DFT results

| Formula | Space group | Case | Functional | Remark | Result | observed |
|---|---|---|---|---|---|---|
| Ba1 Hf2 O6 Pb1 | Fm-3m | - | DD-PBE0 | - | calculated minimum vertical band gap 4.791 eV | - |
| Al2 Nb1 Ti3 | P4/mmm | - | PET-OMat-S (machine-learned potential) | without LO-TO splitting | maximum zone-center phonon frequency (no LO-TO splitting) 305 cm-1 | - |
| In2 N5 Sc2 Y1 | R3m | [0001] axis strained uniaxially by +1% | MACE-MPA-0 (machine-learned potential) | - | volume 12.9 Å3/atom | - |
| As1 K4 Mg1 P1 | R3m | - | PET-OMat-S (machine-learned potential) | - | volume 38.5 Å3/atom | - |
| Ni5AgCu4In2 | Cm | - | HSE06 | - | formation energy 0.05 eV/atom | - |
| Mg3BN3 | P4/mmm | - | PBEsol | - | volume 10.6 Å3/atom | Mg3BN3 (P63/mmc): volume = 12.46 Å³/atom (diffraction) |
| F1 O3 Sc1 Sr2 | P4/nmm | - | GW (G0W0@r²SCAN) | - | calculated minimum vertical band gap 5.514 eV | - |
| Fe3PtO | Pm-3m | spins parallel | HSE06 | - | magnetization M 2.03 μB/atom | - |